Formula & Space group & System & Method & Mean atomic volume [Å^3/atom] & lab value \\
\hline
Mn$_{0.75}$Hg$_{0.25}$Se & F$\bar{4}$3m & random-alloy phase & r2SCAN+rVV10 & 25.6 & - \\
YGa$_{0.267}$Si$_{0.733}$ & Cmcm & random-alloy phase & r²SCAN & 22.3 & - \\
BiNbO$_4$ & Pnna & - & r²SCAN & 14.0 & volume 13.83 Å³/atom (diffraction) \\
Pd0.254Al0.746 & Fm-3m & random alloy & r²SCAN & 15.1 & - \\